DFT results

According to GGA-PBEsol, ordered TlO3Br0.5Cl0.5 (space group R3m, rhombohedral) has a conduction-band effective mass of 0.85 m₀.
According to r²SCAN, CuAl2Ga3O8 (space group R3m) has a volumetric mass density of 5.464 g/cm³, a mean nearest-neighbour distance of 1.888 Å, a cell length a of 5.833 Å, a c lattice constant of 14.07 Å, an average distance between Ga and its 4 nearest neighbours of 1.962 Å and an average distance between Al and its 4 nearest neighbours of 1.878 Å.
According to GGA-PBEsol, MgTe (magnesium telluride) (space group Pmmn, orthorhombic) has a mean atomic volume of 35.8 Å^3/atom. In the lab, MgTe (P63mc) shows a volume of 33.00 Å³/atom (diffraction).
According to OFR2, AgCu2Br4 (space group I-4, tetragonal) has a calculated band gap E_g of 0.00 eV.
At the PET-OMAD-S (machine-learned potential) level, chalcopyrite BeSnAs2 (space group I-42d, tetragonal) shows an average lattice thermal conductivity at 300 K of 21.09 W m⁻¹ K⁻¹, a κ_lat ⊥ c at 300 K of 22.11 W m⁻¹ K⁻¹, a phonon thermal conductivity along the c-axis at 300 K of 19.03 W m⁻¹ K⁻¹ and an average lattice thermal conductivity of the isotopically pure crystal at 300 K of 22.00 W m⁻¹ K⁻¹.
At the MACE-MPA-0 (machine-learned potential) level, ordered BePbP0.5As1.5 (space group C2, monoclinic) shows a Debye temperature (elastic) of 242.1 K.
At the MACE-MPA-0+D3(BJ) (machine-learned potential) level, BaMgO2 (space group P4/nmm, tetragonal) (remark: without LO-TO splitting) shows an ω_max(Γ) of 525 cm^-1.
At the GGA-PBEsol level, rock-salt scandium nitride (space group Fm-3m, cubic) (+3% [111] uniaxial strain) shows a calculated band gap E_g of 0.00 eV. Measurements on unstrained ScN (Fm-3m) find a band gap of 0.9 eV.